{"formula": "cubic cesium lead chloride", "case": "+0.5% biaxial strain in the (001) plane", "xc": "GGA-PBEsol", "volume [Å³/atom]": 36, "measured": "unstrained CsPbCl3 (Pm-3m): volume 35.22 Å³/atom (diffraction)"}
{"formula": "MgCdRh8Zn4Si2", "sg": "I4/mmm", "xc": "GGA-PBEsol", "volume [Å³/atom]": 13}